DFT results

monoclinic Zn$_6$Te$_5$S (Cm, no. 8), under biaxial strain of -1% in the (001) plane by r2SCAN+D3(BJ) => mean atomic volume 26.4 A^3/atom
tetragonal Au$_5$Li (P4/mmm, no. 123) by r2SCAN+rVV10 => mean atomic volume 16.4 A^3/atom
CaHf2Ir2 (Fmmm) by HSE12s => calculated bandgap 0.00 eV
tetragonal MgCdSi$_2$P$_4$ (I$\bar{4}$, no. 82) by HSEsol => mean atomic volume 20.6 A^3/atom
hexagonal PdNiAs (P$\bar{6}$2m, no. 189) by PET-OMat-S (machine-learned potential) => maximum phonon frequency at Γ (simulation cell) 235.8 cm-1
Ti2TaSn (Cmcm) by MACE-MPA-0 (machine-learned potential) => softest optical mode frequency at q = 0 (negative if unstable) 86.50 cm-1
rhombohedral SrAuZnGa (R3m, no. 160) by DFT-PBEsol => mean atomic volume 23.0 A^3/atom
Al4GaInP6 (P3m1), -2% (0001) biaxial strain by DFT-r2SCAN (remark: without LO-TO splitting) => highest optical phonon frequency at Γ 490 cm-1
Ba2HfZrO6 (P4/mmm), -1.6% biaxial strain in the (001) plane by DFT-r2SCAN => mean atomic volume 14.3 A^3/atom
Pt5SnP (P4/mmm) by DFT-HSE06 => softest optical mode frequency at q = 0 (negative if unstable) 50.79 cm-1
Li2InYSe4 (P2/m) by DFT-PBEsol => softest optical mode frequency at q = 0 (negative if unstable) 52.62 cm-1
monoclinic Pb$_3$Sn$_3$SeS$_5$ (Cm, no. 8) by DFT-r2SCAN => mean atomic volume 27.5 A^3/atom
tetragonal Y$_2$ScCu (P4mm, no. 99) by r2SCAN+SOC => calculated bandgap 0.00 eV
tetragonal TlF (P4/nmm, no. 129), at 0.5 gigapascals by rVV10 => softest optical mode frequency at q = 0 (negative if unstable) 39.11 cm-1
trigonal CsRb$_2$At$_3$ (P$\bar{3}$m1, no. 164) by N12 => mean atomic volume 58.0 A^3/atom
Li2TlI3 (P-4m2), at 3 GPa by PET-MAD-S 1.6 (machine-learned potential) => mean atomic volume 30.1 A^3/atom
cubic IrNiCuAl (F$\bar{4}$3m, no. 216) by MACE-MPA-0 (machine-learned potential) => bulk modulus K 197 GPa
monoclinic RbCdClBr$_2$ (P2$_1$/m, no. 11), under biaxial strain of -0.75% in the (001) plane by DFT-r2SCAN => maximum first-shell Br–neighbour separation r$_{max}$ 2.907 Å, strain along the (001) plane normal 0.783 %
Sn2Si3Ge5 (R3m) by rev-vdW-DF2 => mean atomic volume 24.9 A^3/atom
trigonal MgHg$_3$Te$_4$ (P3m1, no. 156) by DFT-r2SCAN => ρ$_{calc}$ 6.719 g/cm3, average nearest-neighbor distance 2.830 Å, a-axis lattice constant 4.629 Å, lattice constant c 15.14 Å, mean bond length between the Hg site and its 4 nearest neighbours 2.845 Å
orthorhombic Cd$_2$ZnS$_3$ (Cmc2$_1$, no. 36) by vdW-DF2 (remark: doubtful: it includes the strain energy of another functional's geometry) => ΔE$_f$ -0.77 eV atom⁻¹
wurtzite MgTe (P6$_3$mc, no. 186) by DFT-HSE06 => mean atomic volume 33.7 A^3/atom [experimental value: volume = 32.42 Å³/atom (diffraction)]
tetragonal Rb$_2$KTeH (P4/mmm, no. 123) by DFT-PBEsol => direction-averaged hole mass m$_h$ (harmonic mean) 0.717 m₀, modulus of rigidity (Hill average) 11.21 GPa, Hill-averaged Young's modulus 27.05 GPa, single-crystal elastic constant C11 34.66 GPa, single-crystal elastic constant C12 3.52 GPa
monoclinic Mg$_2$AuInSe$_4$ (Cm, no. 8) by PET-MAD-S 1.6 (machine-learned potential) (remark: without LO-TO splitting) => highest optical phonon frequency at Γ 309 cm-1
tetragonal Sc$_2$NbGaC (P4/mmm, no. 123) by PET-OMat-S (machine-learned potential) => mean atomic volume 17.1 A^3/atom
Au5Cu (P4/mmm) by DFT-r2SCAN (remark: without LO-TO splitting) => highest optical phonon frequency at Γ 190 cm-1
cubic ScTa$_2$ (Fd$\bar{3}$m, no. 227) by DFT-PBEsol => mean atomic volume 20.0 A^3/atom
rhombohedral Ga$_2$B$_2$P$_3$Sb (R3m, no. 160) by PET-MAD-S 1.6 (machine-learned potential) => softest optical mode frequency at q = 0 (negative if unstable) 69.37 cm-1, average κ$_L$ at 300 K 34.04 W/m·K, κ$_L$ (⊥ c, 300 K) 40.60 W/m·K, c-axis component of the lattice thermal conductivity tensor at 300 K 20.93 W/m·K, average κ$_L$ at 300 K (isotopically pure) 35.73 W/m·K
cubic spinel MgV$_2$O$_4$, uniaxially strained by -1.6% along [001] by PBEsol+SOC (remark: not the ground state) => mean density of states in a window of roughly ±0.4 eV centred on E$_F$ 0.642 states/eV per atom, highest spin magnetic moment among all atomic sites 1.747 Bohr magnetons, magnitude of the largest atomic orbital magnetic moment 0.040 Bohr magnetons [experimental value: MgV2O4 (Fd-3m): ordered moment = 0.47 μB (for V, the component along c, at a low temperature, by neutron diffraction, on a single crystal)]
tetragonal TaMo$_4$ (I4/m, no. 87), under biaxial strain of +3.6% in the (001) plane by EAM (force field) => mean atomic volume 16.7 A^3/atom
Ba3Lu4O9 (R3), +1.5% uniaxial strain along [1-100] by DD-r2SCANH => calculated lowest direct bandgap 6.020 eV [experimental value: unstrained Ba3Lu4O9 (R3): band gap = 5.64 eV (powder, diffuse reflectance)]
orthorhombic CaCO$_3$ (Imm2, no. 44) by DFT (LDA) => ΔE$_f$ -2.57 eV atom⁻¹ [experimental value: CaCO3 (calcite, R-3c): formation enthalpy = -1206.9 kJ/mol (298 K)]